DFT results

At the hybrid DFT (HSE06) level, rhombohedral CdBe₆S₇ (space group R3m) shows a volume of 15.6 Å^3/atom. According to DFT-LDA, tetragonal Mg₅Se₂Te₃ (space group I4̄m2) (uniaxial strain ε = +1.6% along [001]) has a volume of 30.1 Å^3/atom. Measurements on unstrained CdS (F-43m) find a volume of 24.81 Å³/atom (diffraction). At the Stillinger-Weber (force field) level, tetragonal cadmium monosulfide (space group P4₂/mnm) (uniaxial strain ε = -2.4% along [110]) shows a volume of 26.9 Å^3/atom. At the DFT (PBEsol) level, rhombohedral MgLu₂RhO₆ (space group R3̄) shows a vt (polycrystal) of 2.647 km s⁻¹ and a θD from elastic constants of 390.6 K. At the mBEEF level, rhombohedral CdSc₂O (space group R3m) (remark: doubtful: it includes the strain energy of another functional's geometry) shows an E_form of -1.60 eV atom⁻¹. According to DFT (PBEsol), ZrAl3-type Pd3In (space group I4/mmm) (-2% biaxial strain in the (100) plane) (remark: without LO-TO splitting) has a maximum zone-center phonon frequency (no LO-TO splitting) of 220 cm⁻¹. At the MS1 level, tetragonal SrAg₃Ga (space group I4mm) shows a density of states within about 0.2 eV of the Fermi energy of 0.440 states/eV per atom. Experimentally, PbTiO3 (P4mm) has a volume of 12.68 Å³/atom (298 K, diffraction). At the SevenNet-0 (machine-learned potential) level, orthorhombic lead(II) titanate (space group Imma) shows a volume of 13.8 Å^3/atom. According to hybrid DFT (HSE06), Cs2ZnCl5 (space group P4/mmm) has a calculated E_gap of 0.00 eV. According to HISS, La7In (space group Fm-3m) (+3% uniaxial strain along [110]) has a density of states within about 0.2 eV of the Fermi energy of 1.155 states/eV per atom, an E_strained − E_unstrained of 1.586 meV/atom and a uniaxial stress (+ tensile, − compressive) of 0.599 GPa. At the GFN1-xTB (tight binding) level, tetragonal CSi₉ (space group I4̄) shows a polycrystalline shear modulus in the Voigt-Reuss-Hill approximation of 54.56 GPa, a VRH-averaged elastic modulus E of 139.3 GPa, an elastic modulus C11 of 165.4 GPa, an elastic modulus C12 of 66.94 GPa and an elastic modulus C13 of 79.31 GPa. As measured, WS2 (P63/mmc) has a volume of 17.68 Å³/atom (diffraction). According to HSE06+D3, tungstenite (tungsten(IV) sulfide) (space group P6₃/mmc) has a volume of 17.9 Å^3/atom. According to r²SCAN+rVV10, Ti3Fe2Zn (space group P4/mmm) has an E_form of -0.22 eV atom⁻¹. According to DFT (r2SCAN), tetragonal Hf₂CuAs₄ (space group P4̄m2) has a room-temperature resistivity of 14.8 micro-ohm cm. According to MACE-MPA-0 (machine-learned potential), cubic MoSi (space group P2₁3) has a lowest optical-branch frequency at the BZ center (negative for an imaginary mode) of 107.3 cm⁻¹. According to DFT (r2SCAN), tetragonal LaAu₂Pb₂ (space group I4/mmm) has a volume of 26.9 Å^3/atom. According to BEEF-vdW, orthorhombic W₂CoCu (space group Pmm2) has a volume of 13.7 Å^3/atom. According to DFT (PBEsol), orthorhombic MgRuIn (space group Pmmm) has a volume of 20.1 Å^3/atom. At the hybrid DFT (HSE06) level, cubic MgScRuCu (space group F4̄3m) (remark: without LO-TO splitting) shows a maximum zone-center phonon frequency (no LO-TO splitting) of 296 cm⁻¹. At the hybrid DFT (HSE06) level, Al2Sc2Zr (space group I4/mmm) shows a density of states within about 0.2 eV of the Fermi energy of 0.743 states/eV per atom. At the DFT (PBEsol) level, SrNiMnZn (space group R3m) shows a lowest optical-branch frequency at the BZ center (negative for an imaginary mode) of 57.97 cm⁻¹. As measured, unstrained CaSnO3 (R-3) has a volume of 13.29 Å³/atom (diffraction). At the DFT (r2SCAN) level, CaSnO3 (space group R-3) (-2% uniaxial strain along [11-20]) shows a volume of 13.3 Å^3/atom. Measurements on unstrained NiB (Cmcm) find a volume of 8.02 Å³/atom (diffraction). At the DFT (PBEsol) level, CrB-type nickel monoboride (uniaxial strain ε = -1.5% along [010]) shows a volume of 7.8 Å^3/atom. At the SevenNet-l3i5 (machine-learned potential) level, orthorhombic Ti₃VC₃N (space group Amm2) (remark: without LO-TO splitting) shows a maximum zone-center phonon frequency (no LO-TO splitting) of 675 cm⁻¹.